Simulation summary

C49 zirconium disilicide, Ge dopant on a Si site (next to 4 Si and 4 Zr), Ge doping level: 5% | DFT (r2SCAN) | mean density of states in a window of roughly ±0.4 eV centred on E$_{F}$: 0.231 states/eV per atom
Ga2CO in R3m, (11-20) surface, 8.2 Å film | WC | IP: 4.88 eV
Al8Sb3As3Bi2 in Fmm2 | mBJ | conduction-band effective mass: 0.12 mₑ
tetragonal MoGeSi in #107 | MACE-MPA-0 (machine-learned potential) | volume: 14.5 Å³ per atom
rutile hafnia(1 0 0) surface in #136, 4.9 Å thin film | PET-MAD-S 1.6 (machine-learned potential) | E$_{surf}$: 1.47 J m⁻²
rhombohedral manganese(II) sulfide in #166, neutral S vacancy, calculated in a cell of 28 atoms | DFT-PBE | net magnetic moment of the simulation cell (spin only): 0.000 Bohr magnetons | maximum atom-resolved spin moment: 4.055 Bohr magnetons
monoclinic Co$_{2}$Al$_{3}$ in #12 | DFT-PBE | mean density of states in a window of roughly ±0.4 eV centred on E$_{F}$: 0.537 states/eV per atom
trigonal YAl$_{2}$Ge$_{2}$ in #164, Bi dopant on a Ge site, 1-in-12 replacement | DFT (r2SCAN) | lattice parameter along the a axis: 4.296 Å | cell length c: 6.639 Å | ⟨d⟩ from the doped site to its 4 NNs: 2.785 Å | atomic volume change ΔΩ/Ω$_{0}$: 3.058 %
In2Ga2PSb3 in R3m, Pb substituting for Ga (next to 3 P and 1 Sb), 12.5% Pb | DFT (r2SCAN) | mean density of states in a window of roughly ±0.4 eV centred on E$_{F}$: 0.134 states/eV per atom
cassiterite (stannic oxide), (0 0 1) face, 4.9 Å thin film | optB86b-vdW | electron affinity (EA): 5.99 eV [measured: SnO2 (P42/mnm): electron affinity 4.8 eV]
orthorhombic HgZn$_{2}$Se$_{3}$(1 0 0) surface in #44, 6.1 Å thin film | HSE06@PBE | electron affinity (EA): 3.83 eV
cubic CoCuAl(1 1 0) surface in #216, 3.9 Å thin film | DFT-PBEsol | average nearest-neighbour interatomic distance: 2.366 Å | separation of the film's two opposite outermost atomic planes: 2.631 Å | smallest interatomic separation: 2.361 Å
rhombohedral Al$_{4}$P$_{2}$AsSb(11$\bar{2}$0) surface in #160, 10.1 Å thin film | hybrid DFT (HSE06) | calculated minimum direct band gap: 1.491 eV
rhombohedral SiGe in #166 | hybrid DFT (HSE06) | calculated minimum direct band gap: 1.498 eV
InAlGa2O6 in Cm | PBEsol+D3(BJ) | calculated energy gap: 2.20 eV
fluorite-type Al$_{2}$Cu | MACE-MPA-0 (machine-learned potential) | volume: 16.2 Å³ per atom [measured: Al2Cu (I4/mcm): volume 14.96 Å³/atom (diffraction)]
AgCuAl2O4 in P-6m2, (11-20) surface, 7.3 Å film | DFT-PBE | calculated minimum direct band gap: 1.034 eV
cubic vanadium(3 1 1) surface in #229, 5.9 Å thin film | DFT-PBE | average nearest-neighbour interatomic distance: 2.413 Å | separation of the film's two opposite outermost atomic planes: 4.778 Å | smallest interatomic separation: 2.270 Å
TaS2 in R-3m | PBE+D3(BJ) | lattice parameter along the a axis: 3.328 Å | cell length c: 35.20 Å | calculated density: 7.229 g/cc | average nearest-neighbour interatomic distance: 2.466 Å | average layer spacing d$_{avg}$: 5.867 Å [measured: a = 3.34, c = 35.94 Å (delta); TaS2 (phase not stated): density 6.86 g/cm³]
TiO2-II in Pbcn, (010) surface, 5.5 Å film | DFT-PBEsol | average nearest-neighbour interatomic distance: 1.828 Å | separation of the film's two opposite outermost atomic planes: 4.316 Å | smallest interatomic separation: 1.802 Å
monoclinic Pd$_{2}$Ni$_{5}$ in #12 | MEAM (force field) (remark: without LO-TO splitting) | highest Γ-point phonon frequency: 272 cm^-1
hexagonal TiNbAlC(11$\bar{2}$0) surface in #187, 6.2 Å thin film | DFT (r2SCAN) | vacuum work function: 3.37 eV
Bi$_{6}$Se$_{2}$STe$_{6}$, two-dimensional crystal | HSE06@PBE | calculated energy gap: 1.41 eV
wurtzite boron nitride, C dopant on a N site, 1-in-18 replacement | DFT-PBE | substitutional energy: 4.18 eV
hexagonal WSeTe in #186, two-dimensional crystal, 1L | PBE+D3(BJ) | calculated energy gap: 1.44 eV
indium bismuthide, thin film exposing the (100) face, thickness ~7 Å, As replacing the outermost Bi atoms | DFT-PBEsol (remark: doubtful) | mean density of states in a window of roughly ±0.2 eV centred on E$_{F}$: 0.285 states/eV per atom
stishovite (silicon dioxide) in #136, neutral Si vacancy, biaxial ε$_{∥}$ = +1.5% on (001), 24 atoms/cell | DFT-PBEsol (remark: doubtful: the moment doesn't fit the electron count, so bands are partly filled on this k-mesh) | net magnetic moment of the simulation cell (spin only): 3 Bohr magnetons | maximum atom-resolved spin moment: 0.426 Bohr magnetons
CsCl-type LiPb | r2SCAN+D3(BJ) (remark: doubtful: it includes the strain energy of another functional's geometry) | ΔE$_{f}$: -0.35 eV atom⁻¹ [measured: formation enthalpy -61.2 kJ/mol (β-brass type, 298 K)]
trigonal NiCdSn$_{2}$ in #164 | PET-OMat-S (machine-learned potential) | ΔE$_{f}$: -0.12 eV atom⁻¹
cubic Nb$_{2}$Cd$_{3}$P$_{4}$ in #215, Al dopant on a Cd site, 1-in-12 replacement | DFT-PBEsol | substitutional energy: -0.96 eV
NASICON-type PbTi$_{4}$P$_{6}$O$_{24}$, neutral O vacancy (site 2 of 4), calculated in a cell of 35 atoms | LAK | calculated maximum gap around the Fermi energy: 2.503 eV | calculated energy separation between the highest filled and lowest empty states: 2.503 eV
monoclinic InAl$_{3}$Sb$_{2}$As$_{2}$ in #5, Si dopant on a Sb site, 1-in-8 replacement | DFT (r2SCAN) | calculated maximum gap around the Fermi energy: 1.413 eV | calculated energy separation between the highest filled and lowest empty states: 0.000 eV